Calculated properties

SrMgZn2F8(010) slab (Cmmm, no. 65), 7.0 Å film by r²SCAN → E_vac − E_CBM 2.8 eV
FeIr4Zn (P4/mmm, no. 123) by r²SCAN (remark: not the ground state; doubtful) → Hill-averaged shear modulus GH 117.5 GPa, Young's modulus (Voigt–Reuss–Hill average) 305.6 GPa, C11 497.9 GPa, C12 147.0 GPa, C13 176.0 GPa, C33 330.8 GPa
ThSe(110) slab (Pm-3m, no. 221), 20.4 Å film by HSE06 → electron work function 2.3 eV
Ti5TaN6(010) slab (C2/m, no. 12), 13.5 Å film by GGA-PBEsol → surface energy 2.8 J m-2
Y5InTe4, (001)-oriented film, about 9 Å thick (on the ordered crystal's own axes) by BEEF-vdW → DOS near EF (about ±0.2 eV) 0.439 states/eV per atom
InGaTe3 (Cmc21, no. 36) by SevenNet-l3i5+D3(BJ) (machine-learned potential) → V/N 31 Å3/atom
TaRu6Ga5 (Cmmm, no. 65) by r²SCAN → theoretical E_gap 0.0 eV
CdGaAsS(11-20) slab (R3m, no. 160), 12.1 Å film by HSE06 → theoretical E_gap 2.0 eV
CsMg3CdAs3 (Pmm2, no. 25), neutral Mg_Cd, 32-atom cell by B1WC → theoretical widest gap in the density of states around EF 1.838 eV, theoretical HOMO-LUMO gap 1.838 eV
Tb2Mo3Si4(010) slab (P21/c, no. 14), 3.4 Å film by GGA-PBEsol → DOS near EF (about ±0.2 eV) 2.101 states/eV per atom, spin polarization near the Fermi level -68.94 %, largest local magnetic moment (spin contribution) 5.778 μ_B
ScHfTi2Sb2 (I4mm), (100) surface, 7.9 Å film by r²SCAN+SOC (remark: doubtful: it includes the strain energy of another functional's geometry) → surface energy 1.6 J m-2
LaCN2Cl (P21/m) by optPBE-vdW → Hill-averaged shear modulus GH 36.00 GPa, Young's modulus (Voigt–Reuss–Hill average) 93.50 GPa, Voigt-Reuss-Hill Poisson ratio ν_VRH 0.299, longitudinal wave velocity of the polycrystalline aggregate 5.359 km s⁻¹, polycrystalline transverse sound velocity 2.872 km s⁻¹, Debye temperature (elastic) 376.5 K
Ge8S3Se4Te (Pm, no. 6), neutral Se_S (site 3 of 3), 32-atom cell by r²SCAN+rVV10 → mean outward relaxation of the nearest neighbours around the defect 0.071 angstrom, largest atomic shift in the host crystal 0.078 angstrom
InTe (R-3m), sheet, 2 layers by LDA → valence band maximum below the vacuum level 5.0 eV
U2Ir2In(100) slab (P4/mbm, no. 127), 3.8 Å film by GGA-PBEsol (remark: doubtful) → largest local magnetic moment (spin contribution) 1.637 μ_B
Sc2Ag2Cr3WO16 (P-4m2) by r²SCAN → theoretical E_gap 1.1 eV
Ca2RhAl3 (R-3m), La substituting for Ca, 1 in 8 by r²SCAN+SOC → energy of substitution -0.2 eV
Nb2Pd (I4/mcm), (100) surface, 12.6 Å film by MACE-MPA-0 (machine-learned potential) → surface energy 1.9 J m-2
HgIn4As4Se(11-20) slab (R3m, no. 160), 6.5 Å film by AM05 (remark: doubtful: it includes the strain energy of another functional's geometry) → surface energy 0.5 J m-2
TiNb2Mo3 (Cmm2), neutral Nb vacancy (next to 10 Nb and 4 Ti), 24-atom cell by r²SCAN → DOS near EF (about ±0.4 eV) 0.879 states/eV per atom
YHg3 (P63/mmc, no. 194) by HSE06 → theoretical E_gap 0.0 eV; vs experimental value: band gap = 0 eV (a metal, no gap)
MgY4Ga3 (P4/mmm) by r²SCAN+D3(BJ) → DOS near EF (about ±0.4 eV) 0.500 states/eV per atom
VPt3 (P21/m, no. 11) by r²SCAN → shortest interatomic contact 2.639 angstrom
CaIr2GaSi(100) slab (P4/nmm, no. 129), 6.2 Å film by HSE06 → DOS near EF (about ±0.2 eV) 0.289 states/eV per atom
OsBiSe(010) slab (P21/c, no. 14), 12.8 Å film by HSE06 → theoretical E_gap 0.4 eV
Hf2PtGa2(100) slab (C2/m, no. 12), 9.0 Å film by SevenNet-l3i5 (machine-learned potential) → surface energy 1.4 J m-2
UVMoO6 (Cm) by GGA-PBEsol → largest local magnetic moment (spin contribution) 1.662 μ_B
BaCd (Pmma, no. 51) by GGA-PBEsol → DOS near EF (about ±0.4 eV) 0.809 states/eV per atom, Hill-averaged shear modulus GH 13.48 GPa, Young's modulus (Voigt–Reuss–Hill average) 34.05 GPa, Voigt-Reuss-Hill Poisson ratio ν_VRH 0.263, longitudinal wave velocity of the polycrystalline aggregate 2.686 km s⁻¹, polycrystalline transverse sound velocity 1.523 km s⁻¹
La2Pt3SnSi4 (P-4m2, no. 115) by r²SCAN → DOS near EF (about ±0.4 eV) 0.280 states/eV per atom
WRuNi2 (I-4m2, no. 119) by GGA-PBEsol → DOS near EF (about ±0.4 eV) 0.988 states/eV per atom
Fe4Co3PtNi2 (P4mm) by EAM (force field) → bulk modulus B 182 GPa
beta-ZnP2 (P21/c, no. 14), Pd_P (site 1 of 4), 1 in 32 by r²SCAN → net μ_spin per cell 1 μ_B, largest local magnetic moment (spin contribution) 0.198 μ_B